First-principles data

cinnabar-type HgSe, on the lattice of HgS by PBE0@PBE => calculated smallest direct gap 1.762 eV [experiment: unstrained HgSe (F-43m): band gap 0.0 eV (zero-gap material)]
Zn$_2$PbSe$_4$ in No. 121 by MS1 => calculated smallest direct gap 0.542 eV
ordered Al$_{0.625}$Ga$_{0.375}$As in No. 25 by HSE06 => calculated smallest direct gap 1.933 eV
AlCl2Br in C2/m, No. 12 by TPSSh => calculated smallest direct gap 5.858 eV
OsAsP in P2/m by B1WC => calculated smallest direct gap 1.787 eV
ordered Ga$_{0.75}$Al$_{0.25}$P$_{0.25}$As$_{0.75}$ in No. 25, +3% uniaxial strain along [100], other dimensions held by PBEsol => calculated smallest direct gap 0.741 eV
ordered YGa$_{0.5}$Al$_{0.5}$N$_2$ in No. 12, +1% uniaxial strain along [010], other dimensions held by LDA => calculated smallest direct gap 1.641 eV
Al5N3PAs in Imm2, -1% biaxial strain in the (010) plane by HSE06 => calculated smallest direct gap 0.902 eV
Ga2SnTe in I-42d by HSE06 => calculated smallest direct gap 0.609 eV
Kr in No. 194 by HSE06+D3 => calculated smallest direct gap 8.639 eV [experiment: Kr (solid, Fm-3m): band gap 11.7 eV (20 K, optical absorption)]
K2MgPbI6 in Fm-3m by r2SCAN => calculated smallest direct gap 2.775 eV
SrTaNO$_2$ in No. 26 by LC-ωPBE => calculated smallest direct gap 7.354 eV, median energy of optical transitions 13.92 eV [experiment: SrTaNO2 (tetragonal perovskite, I4/mcm): band gap 2.1 eV (powder, diffuse reflectance)]
ordered In$_{0.125}$Ga$_{0.375}$Al$_{0.5}$N in No. 156, +2.25% uniaxial strain along [0001], other dimensions held by r2SCAN => calculated smallest direct gap 1.539 eV
MgCdHg$_4$S$_6$ in No. 8 by revM11 => calculated smallest direct gap 5.912 eV
Pb$_2$CdBr$_6$ in No. 162 by HSE06 => calculated smallest direct gap 3.678 eV
SrPbHf2O6 in Imm2, +1.5% biaxial strain in the (100) plane, other dimensions held by HSE06 => calculated smallest direct gap 5.061 eV, median energy of optical transitions 8.806 eV, strain energy 6.810 meV per atom, average in-plane stress (σ$_{xx}$ + σ$_{yy}$)/2 (tensile > 0) 5.297 GPa
CuHg$_2$AlSe$_4$ in No. 8, +2% uniaxial strain along [001], other dimensions held by HSE06 => calculated smallest direct gap 0.591 eV
Zn3Hg5Se4Te4 in P3m1, Cm order with 50% unlike pairs by HSEsol => calculated smallest direct gap 0.226 eV
Ca2Ta2O7 in Fd-3m, +2% biaxial strain in the (001) plane by PBEsol => calculated smallest direct gap 2.282 eV
ordered GaTe$_{0.25}$Se$_{0.75}$ in No. 8, +2.4% uniaxial strain along [010] by PBEsol0 => calculated smallest direct gap 1.895 eV
ordered Mg$_{0.75}$Zn$_{0.25}$Ge$_2$O$_5$ in No. 6 by HSE06 => calculated smallest direct gap 4.483 eV, median energy of optical transitions 12.40 eV
Cd$_2$Zn$_4$S$_5$Se in No. 156 by TASK => calculated smallest direct gap 2.058 eV
ZnSb$_2$Te in No. 160 by HSE06+D3(BJ) => calculated smallest direct gap 0.653 eV, direction-averaged hole mass m$_h$ (harmonic mean) 0.251 m₀
Ga$_2$AlB$_3$N$_6$ in No. 189 by M06 => calculated smallest direct gap 4.201 eV
ordered SnS$_{1.5}$Se$_{0.5}$ in No. 156 by HSE06@PBE => calculated smallest direct gap 1.874 eV
AlSBr in No. 11 by DD-RSH-CAM => calculated smallest direct gap 5.265 eV
ZnSnO$_3$ in No. 167 by PBE0 => calculated smallest direct gap 3.847 eV [experiment: ZnSnO3 (R-3): optical gap 3.7 eV (at an unstated temperature, by optical absorption)]
PbSn$_2$Mg$_2$Te$_5$ in No. 107 by M06-SX => calculated smallest direct gap 0.980 eV
ordered Sn$_{0.5}$Si$_{6.5}$Pb in No. 111, -1.2% biaxial strain in the (001) plane by HSE06 => calculated smallest direct gap 0.173 eV
Fr$_2$NiF$_6$ in No. 225 by PBEsol => calculated smallest direct gap 1.718 eV
CsHgN$_3$O$_6$ in No. 146, -3% biaxial strain in the (0001) plane by HSEsol => calculated smallest direct gap 3.688 eV
C$_{28}$H$_{32}$CdO$_9$ in No. 5, at 1.5 GPa by HSE06+D3(BJ) => calculated smallest direct gap 3.686 eV